At the GW (G₀W₀@LDA) level, CuAu-ordered Al$_{0.5}$Ga$_{0.5}$As (+1.5% equibiaxial strain in (110)) shows a computed minimum direct band gap of 1.055 eV.

According to rev-vdW-DF2, tetragonal barium titanate [P4mm] (+1.8% shear, axes [110] and [001]) (remark: doubtful: the cells may differ in a second way, such as a distortion that only some of them made, so their differences needn't come from the stated change) has a computed minimum direct band gap of 2.665 eV. When unstrained BaTiO3 (P4mm) is measured, the smallest direct gap is 3.05 eV (298 K, optical absorption).

At the PBE+D3(BJ) level, AgO$_4$I [I-42m] (+1% equibiaxial strain in (001)) (remark: doubtful: the gap is so narrow that the bands may be crossed or inverted) shows a computed minimum direct band gap of 0.660 eV.

At the HSE06@PBE level, In2Al5PAs6 [Cm] (+5.4% shear strain between [100] and [010]) shows a computed minimum direct band gap of 1.825 eV.

According to LAK, 3R-MoS2 [R3m] has a computed minimum direct band gap of 1.933 eV.

According to GLLB-SC, Nb2O5 [Pmmn] has a computed minimum direct band gap of 5.054 eV. Experimentally, Nb2O5 (orthorhombic, Pbam) has a band gap of 3.5 eV.

According to LDA, Mg6S3SeTe2 [P3m1] has a computed minimum direct band gap of 1.079 eV.

At the HSE06 level, GaPO4 [I-4] shows a computed minimum direct band gap of 7.024 eV. In experiments on GaPO4 (P3121), the band gap is 7.1 eV.